Within DFT-r2SCAN, Zr4SnGe (P4/mcc) is found to have an electrons per atom (filled shells, Ge 4s) of 1.3, a band centre from the Fermi level (filled shells, Ge 4s) of -8.88 eV, an electrons per atom (filled shells, Ge 4p) of 3.0 and a band centre from the Fermi level (filled shells, Ge 4p) of -2.88 eV.
Within DFT-r2SCAN, MgZr3Al (#63) is found to have a states at the Fermi level per eV per atom of its element (Zr 4d) of 0.92 and a states at the Fermi level per eV per atom of its element (Al 3p) of 0.33.
Hf4Ni2SbAs (#6) was studied in DFT-r2SCAN, where its field gradient Vzz (Sb) equals 2.14 ×10²¹ V/m², its field gradient's asymmetry (Sb) equals 0.07, its quadrupole coupling size (Sb) equals 28.1 MHz, its highest NQR line (Sb) equals 8.42 MHz, its field gradient Vzz (As) equals 2.26 ×10²¹ V/m² and its field gradient's asymmetry (As) equals 0.84.
C13H10Cl2N2PtS (#2) was studied in r²SCAN+rVV10, where its nearest neighbours (H–C) equals 1.08 Å, its nearest neighbours (N–N) equals 1.28 Å, its nearest neighbours (N–C) equals 1.37 Å, its nearest neighbours (C–C) equals 1.38 Å, its nearest neighbours (C–Cl) equals 1.74 Å and its nearest neighbours (C–S) equals 1.78 Å.
Within DFT-r2SCAN, Ca2MnP2 (Ibam) is found to have a volume of 22.1 Å³/atom.
Within DFT-r2SCAN, Ta4GeC2P (P-6m2) is found to have a shear modulus of 140 GPa, a Young's modulus of 352 GPa, a Poisson ratio of 0.25, a density of 12.8 g/cm³, a hydrostatic bulk modulus of 239 GPa and a universal anisotropy index of 0.56.
C8H6O4S2W (#2) was studied in r²SCAN+rVV10, where its volume equals 13.0 Å³/atom. In the lab, C8H6O4S2W (P-1) shows a volume of 13.60 Å³/atom (100 K, diffraction).
CoMoSeO6 (#18) was studied in r²SCAN+U+rVV10, where its electron mass (along a) equals 1.4 m_e, its electron mass (along b) equals 2.6 m_e and its electron mass (along c) equals 26 m_e.
MgGa (#51) was studied in DFT-r2SCAN, where its wavelength (dip in reflectance) equals 500 nm and its reflectance (dip in reflectance) equals 65 %.
Within DFT-r2SCAN, CaAlSn (#62) is found to have a volume of 25.0 Å³/atom.
Within r²SCAN+U, Rb2UCl4F2 (#12) is found to have a mean Bader charge (Rb) of 0.89 e, a mean Bader charge (U) of 2.60 e, a mean Bader charge (Cl) of -0.74 e and a mean Bader charge (F) of -0.71 e.
Within DFT-r2SCAN, Sr2Au2Al (#43) is found to have a formation energy of -0.70 eV/atom.
Na(H3PO4)(HSO4) (#4) was studied in r²SCAN+rVV10, where its electron mass (along b) equals 0.51 m_e, its electron mass (at 25° from [10−1]) equals 0.53 m_e and its electron mass (along [101]) equals 0.56 m_e.
C11H7Cl2NS (#4) was studied in r²SCAN with spin–orbit coupling, where its r2SCAN gap with the coupling equals 3.52 eV.
Within DFT-r2SCAN, SrMg2In (Cmcm) is found to have a bulk modulus of 33 GPa.
K2AgSrCl5 (#36) was studied in r²SCAN+rVV10, where its formation energy equals -2.12 eV/atom.